Calculated properties

crystal, space group, theory, result, observed
Sr5Ag2O8, I4/mmm, HSE, theoretical band gap E_g 2.32 eV, -
fergusonite gadolinium orthoniobate, -, r²SCAN, V/N 12.7 Å^3/atom, -
Zn2SnSiAs4, I-4, r²SCAN, K_0 69 GPa, -
Mg3MnS4, P-43m, HSE, largest local moment 4.34 Bohr magnetons; saturation magnetic polarisation J_s 0.00 T; ferromagnetic stabilization energy relative to the lowest competing magnetic order -3 meV per magnetic atom, -
alpha-lithium boronitride, -, r²SCAN, theoretical band gap E_g 4.02 eV, -
Ba2Sb2O7, Imma, r²SCAN, electronic contribution to the dielectric constant from r2SCAN 3.99, -
La4TaN5, I4, r²SCAN, crystallographic density D_x 7.96 g/cc; energy relative to competing phases 29 meV/atom; cohesive energy E_c 6.26 eV/atom; density of states at the Fermi level 0.32 per eV per atom, -
alpha-trisilicon tetranitride, -, r2SCAN+rVV10, V/N 10.4 Å^3/atom, volume = 10.49 Å³/atom (diffraction)
Ti5FeSb2, I4/mcm, r²SCAN, modulus of rigidity 60 GPa; modulus of elasticity in tension 155 GPa, -
strontium niobium gallium silicate, P321, r²SCAN, total magnetic moment per atom 0.00 Bohr magnetons per atom, -
CuBeGaSe3, Cc, r2SCAN+rVV10, total magnetic moment per atom 0.00 Bohr magnetons per atom, -
MnVOF5·4H2O, P21, r2SCAN+U+rVV10, theoretical band gap E_g 0.67 eV, -